First-principles data

1. mercury thioindate thiospinel: r²SCANh volume 23.2 Å³ per atom [lab value: volume = 22.57 Å³/atom (diffraction)]
2. tetragonal barium metatitanate: revPBE formation energy -2.93 eV per atom [lab value: formation enthalpy = -1659.8 kJ/mol (298 K)]